First-principles data

Bi6Cu3S10I in Pnma, at the r2SCAN geometry by HSE06 with spin-orbit coupling -> theoretical bandgap energy 0.98 eV
thortveitite-type Mn2P2O7 in C2/m by HSEsol -> theoretical bandgap energy 5.25 eV
α-MnMoO4 by RPBE (remark: in its own antiferromagnetic order) -> magnetic moment per atom 0.00 Bohr magnetons per atom
Zr2Ga in I4/mcm by optB88-vdW -> volume 20.3 A^3/atom; vs measured: volume 20.39 Å³/atom (diffraction)
chalcopyrite AgAlSe2 in I-42d by optB86b-vdW -> E_f -0.59 eV/atom
B20 RuGe in P213 by OFR2 -> E_f -0.25 eV/atom
AlAs by revTPSS -> a-axis length 5.673 Å; vs measured: a = 5.661 Å (zincblende, 298 K)
cubic perovskite KMgF3 by r2SCAN+rVV10 (remark: without LO-TO splitting) -> highest phonon wavenumber at q = 0 (without LO–TO splitting) 491 cm⁻¹; vs measured: highest zone-centre phonon 456.7 cm⁻¹ (single crystal, infrared reflectivity at room temperature)